First-principles data

When trigonal TiNi₂As₂ (P3̄m1, no. 164) is calculated with r2SCAN+rVV10 (remark: the magnetic order is undecided), the largest local moment is 0.14 Bohr magnetons, the spontaneous magnetization is 0.06 T, the spin polarization ratio at the Fermi energy (absolute value) is 12 % and the energy of the lowest non-ferromagnetic order relative to the ferromagnetic state is 0.8 meV per magnetic atom. When orthorhombic NiScAlS₄ (Pnma, no. 62) is calculated with HSE06+D3, the largest local moment is 1.56 Bohr magnetons, the spontaneous magnetization is 0.00 T and the energy of the lowest non-ferromagnetic order relative to the ferromagnetic state is -2 meV per magnetic atom. We ran r2SCAN+U on SrBiCoSbO6 (P21) and found that its largest local moment is 2.61 Bohr magnetons, its spontaneous magnetization is 0.00 T and its energy of the lowest non-ferromagnetic order relative to the ferromagnetic state is -7 meV per magnetic atom. When monoclinic Ac₄NiMn₃O₁₂ (C2/m, no. 12) is calculated with r2SCAN+U, the largest local moment is 3.79 Bohr magnetons, the spontaneous magnetization is 0.61 T and the energy of the lowest non-ferromagnetic order relative to the ferromagnetic state is 26 meV per magnetic atom. When tetragonal Co₇Ni₂Al (P4/mmm, no. 123) is calculated with r2SCAN (remark: the magnetic order is undecided), the largest local moment is 2.09 Bohr magnetons, the spontaneous magnetization is 0.00 T, the spin polarization ratio at the Fermi energy (absolute value) is 0.00 % and the energy of the lowest non-ferromagnetic order relative to the ferromagnetic state is -3 meV per magnetic atom. We ran r2SCAN on trigonal Ti₄Co₃Pd₉ (P3̄m1, no. 164) and found that its largest local moment is 1.61 Bohr magnetons, its spontaneous magnetization is 0.16 T, its spin polarization ratio at the Fermi energy (absolute value) is 47 % and its energy of the lowest non-ferromagnetic order relative to the ferromagnetic state is 11 meV per magnetic atom. When Sr3Nb2As4 (C2/m) is calculated with r2SCAN (remark: the magnetic order is undecided), the largest local moment is 0.24 Bohr magnetons, the spontaneous magnetization is 0.00 T, the spin polarization ratio at the Fermi energy (absolute value) is 0.00 % and the energy of the lowest non-ferromagnetic order relative to the ferromagnetic state is -1 meV per magnetic atom. When tetragonal Fe₄CoSiB₂ (I4/mcm, no. 140) is calculated with r2SCAN, the largest local moment is 2.27 Bohr magnetons, the spontaneous magnetization is 1.52 T, the spin polarization ratio at the Fermi energy (absolute value) is 54 % and the energy of the lowest non-ferromagnetic order relative to the ferromagnetic state is 17 meV per magnetic atom. Experimentally, Fe4CoSiB2 (alloy, tetragonal Cr5B3 type, I4/mcm) has a saturation moment per atom of 0.905 μB (5 K, SQUID magnetometry). When monoclinic Mn₂FeCo (C2/m, no. 12) is calculated with r2SCAN, the largest local moment is 3.37 Bohr magnetons, the spontaneous magnetization is 0.00 T, the spin polarization ratio at the Fermi energy (absolute value) is 0.00 % and the energy of the lowest non-ferromagnetic order relative to the ferromagnetic state is -127 meV per magnetic atom. When monoclinic Ni₅Mn₄Al₆Ge₃O₂₄ (C2/m, no. 12) is calculated with r2SCAN, the largest local moment is 3.91 Bohr magnetons, the spontaneous magnetization is 0.00 T and the energy of the lowest non-ferromagnetic order relative to the ferromagnetic state is -42 meV per magnetic atom. When PrCoH (I41/amd) is calculated with r2SCAN (remark: 4f moments left out), the largest local moment is 1.76 Bohr magnetons, the spontaneous magnetization is 0.28 T, the spin polarization ratio at the Fermi energy (absolute value) is 10 % and the energy of the lowest non-ferromagnetic order relative to the ferromagnetic state is 11 meV per magnetic atom. We ran r2SCAN on monoclinic Mg₃RuO₅ (C2/m, no. 12) and found that its largest local moment is 1.21 Bohr magnetons, its spontaneous magnetization is 0.00 T and its energy of the lowest non-ferromagnetic order relative to the ferromagnetic state is -5 meV per magnetic atom. We ran r2SCAN on triclinic Cu₂TiO₄ (P1̄, no. 2) and found that its largest local moment is 0.58 Bohr magnetons, its spontaneous magnetization is 0.00 T and its energy of the lowest non-ferromagnetic order relative to the ferromagnetic state is -78 meV per magnetic atom. We ran r2SCAN on orthorhombic Co₇Ge (Cmcm, no. 63) and found that its largest local moment is 1.96 Bohr magnetons, its spontaneous magnetization is 1.64 T, its spin polarization ratio at the Fermi energy (absolute value) is 65 % and its energy of the lowest non-ferromagnetic order relative to the ferromagnetic state is 138.7 meV per magnetic atom. We ran r2SCAN+U+rVV10 on triclinic Mn₂Si₄O₁₁ (P1̄, no. 2) and found that its largest local moment is 2.97 Bohr magnetons, its spontaneous magnetization is 0.00 T and its energy of the lowest non-ferromagnetic order relative to the ferromagnetic state is -88 meV per magnetic atom. We ran r2SCAN+U on monoclinic AgMo₃O₆(PO₄)₂ (P2₁/m, no. 11) (remark: the magnetic order is undecided) and found that its largest local moment is 0.41 Bohr magnetons, its spontaneous magnetization is 0.05 T and its energy of the lowest non-ferromagnetic order relative to the ferromagnetic state is -1 meV per magnetic atom.